First-principles data

(10-10)-oriented KNaRbSb surface (P-3m1, No. 164), 9.7 Å thick by HISS -> ionization energy 2.54 eV
O4WZn (P2/c, No. 13), point defect Fe_W, site fraction 1/4 by r2SCAN meta-GGA -> calculated width of the largest electronic gap close to EF 1.283 eV, calculated highest occupied to lowest unoccupied eigenvalue gap 0.000 eV
(110)-oriented CuFeZr3 surface (C2/m, No. 12), 9.1 Å thick by DFT-LDA (remark: doubtful: it includes the strain energy of another functional's geometry) -> surface energy 2.15 J/m²
Ge3Hf4SiV4 (Amm2, No. 38) by SOGGA -> near-Fermi-level density of states (DOS, window half-width ≈ 0.4 eV) 0.575 states/eV per atom
chalcopyrite MgP2Si by HISS -> calculated width of the largest electronic gap close to EF 2.301 eV, calculated highest occupied to lowest unoccupied eigenvalue gap 2.301 eV [expt.: band gap 2.34 eV (chalcopyrite, UV-vis-NIR transmittance)]
LiZrCuAu3 (R3m) by DFT (PBEsol) -> near-Fermi-level density of states (DOS, window half-width ≈ 0.4 eV) 0.592 states/eV per atom
(10-11)-oriented N2Nb3 surface (R-3c, No. 167), 8.7 Å thick by r2SCAN meta-GGA -> near-Fermi-level density of states (DOS, window half-width ≈ 0.2 eV) 0.408 states/eV per atom
(100)-oriented LaNiRhSi2 surface (P4/nmm, No. 129), 8.2 Å thick by r2SCAN meta-GGA -> average nearest-neighbor distance 2.499 Å, z_max − z_min of the slab's atomic positions 6.255 Å, minimum atomic pair distance r_min 2.301 Å
Ca2GaMg3 (R-3m, No. 166) by r2SCAN meta-GGA -> near-Fermi-level density of states (DOS, window half-width ≈ 0.4 eV) 0.574 states/eV per atom
LaIr4B4 (P42/n), (001) surface, 5.9 Å film by r2SCAN meta-GGA -> surface energy 2.13 J/m²
F2Ni (Cmmm, No. 65) by r2SCAN meta-GGA -> cell length a 6.568 Å, unit-cell edge length b 6.569 Å, c-axis length 3.062 Å
BaGaPt (P4/nmm, No. 129) by rev-vdW-DF2 -> near-Fermi-level density of states (DOS, window half-width ≈ 0.2 eV) 0.727 states/eV per atom